Calculated properties

formula  space group  system  lab value  method  remark  result
In6AlP3Sb4  R3m  at 1 GPa  -  PET-OMat-S (machine-learned potential)  -  lowest optical phonon at the zone centre (negative if imaginary) 21.46 cm⁻¹
TaRhCo2  P4/mmm  -  -  DFT (r2SCAN)  -  density of states within about 0.2 eV of the Fermi level 0.662 states/eV per atom; mean Fermi velocity 3.502 10⁵ m/s
Ti2WPtSi4  Pm  -  -  PET-OMat-S (machine-learned potential)  -  bulk modulus 156 GPa
CdInAlO4  R3m  ε_biax = +0.75% in the (0001) plane  -  DFT (PBEsol)  doubtful  static dielectric constant 10.7
SnSi7C8  P3m1  [11-20]–[0001] shear strain: +4.5%  -  HSE06@PBE  -  theoretical smallest direct gap 3.382 eV
NiAs-type PtBi  P6_3/mmc  -  volume = 22.13 Å³/atom (diffraction)  DFT (PBE)  -  volume 23.9 Å³ per atom
MgLi2  Fd-3m  +2% biaxial strain in the (001) plane  -  MEAM (force field)  -  energy relative to the unstrained cell 1.174 meV/atom; mean in-plane stress, positive in tension 0.450 GPa
W3S5Se  -  2D sheet  -  hybrid DFT (HSE06)  -  theoretical band gap 2.45 eV